DFT results

Calculations on scheelite-type SmAsO4 (+0.8% equibiaxial strain in (001)) with HSE12 yield a volume of 12.3 Å³ per atom.
With hybrid DFT (HSE06), we obtain for ZnGaF5 (Immm) (+1.5% uniaxial strain along [100]) a volume of 12.8 Å³ per atom.
Calculations on Cu3As (Pm-3n, #223) with SevenNet-0 (machine-learned potential) yield a volume of 13.3 Å³ per atom. When Cu3As (P-3c1) is measured, the volume is 13.48 Å³/atom (diffraction).
Calculations on Ag2HgGeSe2Te2 (Ama2, #40) with PET-OMAD-S (machine-learned potential) yield a volume of 28.8 Å³ per atom.
Calculations on Ni2Ru3 (Immm, #71) with hybrid DFT (HSE06) yield a volume of 12.3 Å³ per atom.
With r²SCAN+SOC, we obtain for A15 Nb3Pt a volume of 17.3 Å³ per atom. As measured, it has a volume of 16.96 Å³/atom (diffraction).
Calculations on Pd2Al (P6_3/mmc, #194) with DFT (r2SCAN) yield a volume of 14.5 Å³ per atom.
With DFT (r2SCAN), we obtain for RbHgNO3Cl2 (P6_3/mmc, #194) a volume of 20.6 Å³ per atom.